Computed values

crystal; space group; observed; functional; remark; result
rock-salt PbTe; Fm-3m; smallest direct gap = 0.32 eV (rocksalt, 300 K), band gap = 0.19 eV (rock salt, 4 K, earlier experiment); HSE06; -; "calculated minimum direct band gap 1.16 eV; calculated band gap with SOC 0.20 eV"
Na2Pd3O4; Immm; -; HSE06; -; calculated minimum direct band gap 2.01 eV
MoVLiO6; P2_1/m; -; HSE06; -; "calculated minimum direct band gap 4.27 eV; mass density 3.91 g/cm3; decomposition energy ΔEd (compound minus competing phases) 30 meV atom⁻¹"
AlNdO3; R-3c; -; HSE06; 4f levels left out; "calculated minimum direct band gap 5.79 eV; calculated band gap with SOC 5.71 eV"
rhombohedral BiAlO3; R3c; density = 8.201 g/cm³ (perovskite, from unit-cell volume); HSE06; -; "calculated minimum direct band gap 4.22 eV; mass density 8.49 g/cm3; decomposition energy ΔEd (compound minus competing phases) 70 meV atom⁻¹"
ordered Hf0.25Zr0.75O2; P1; -; HSE06; -; calculated minimum direct band gap 5.74 eV
ordered ZnSe0.75S0.25; Pmm2; -; r2SCAN+rVV10; -; calculated minimum direct band gap 1.99 eV
dolomite-type SrSn(BO3)2; R-3; -; HSE06; -; "calculated minimum direct band gap 6.29 eV; calculated band gap with SOC 5.76 eV"
rutile MgF2; P4_2/mnm; band gap = 12.0 eV; HSE06; -; calculated minimum direct band gap 9.47 eV
ThPtSn; F-43m; -; HSE06; -; "calculated minimum direct band gap 1.24 eV; mass density 11.67 g/cm3; decomposition energy ΔEd (compound minus competing phases) -139 meV atom⁻¹"
BeGeAsP; Cc; -; HSE06; -; calculated minimum direct band gap 1.71 eV
Ba2CaPt3O6; Fmmm; -; HSE06; -; calculated minimum direct band gap 2.30 eV